Computed values

PET-OMat-S (machine-learned potential) predicts that Be1 Cl3 Cs1 (space group C2/m) has a bulk elastic modulus of 9 GPa. rVV10 gives Fe2 Te1 (space group P-3m1) a bulk elastic modulus of 45 GPa. MACE-MPA-0 (machine-learned potential) predicts that Ti4CuZn (space group P4/mmm) has a bulk elastic modulus of 124 GPa. PET-MAD-S 1.6 (machine-learned potential) predicts that Cu2 Ge1 Se4 Zn1 (space group I-4) has a bulk elastic modulus of 62 GPa. r2SCAN predicts that Ag3 Bi1 Cs1 Rb2 Sb1 (space group R3m) has a bulk elastic modulus of 18 GPa. MACE-MPA-0 (machine-learned potential) gives Ba3 Eu1 O10 Ti4 (space group I4/mmm) a bulk elastic modulus of 116 GPa. PBEsol predicts that Pb6 Sr1 Y1 (space group Fm-3m) has a bulk elastic modulus of 49 GPa. PET-OMat-S (machine-learned potential) predicts that As1 Sc5 Te5 (space group C2/m) has a bulk elastic modulus of 54 GPa. PBEsol gives Co3 Cu1 Ni1 (space group Cm) a bulk elastic modulus of 221 GPa. PBEsol gives As1 At3 P2 Sr6 (space group C2/m) a bulk elastic modulus of 30 GPa. r2SCAN predicts that Ga2S3 (space group I41md) has a bulk elastic modulus of 34 GPa. When Ga2S3 (Cc) is measured, the bulk modulus is 49 GPa (powder, high-pressure X-ray diffraction data of Lai et al.). PBEsol predicts that KNa4I5 (space group Immm) has a bulk elastic modulus of 16 GPa. SevenNet-0 (machine-learned potential) predicts that Co8 Fe3 Pd2 (space group C2/m) has a bulk elastic modulus of 184 GPa. MACE-MPA-0 (machine-learned potential) predicts that C2 Cu1 Na1 (space group P4/mmm) has a bulk elastic modulus of 42 GPa. PET-OMAD-S (machine-learned potential) predicts that Ag1 Ga1 Mg1 Pt1 (space group F-43m) has a bulk elastic modulus of 116 GPa. MACE-MPA-0 (machine-learned potential) predicts that Nb1 P4 Ta1 (space group P-1) has a bulk elastic modulus of 158 GPa.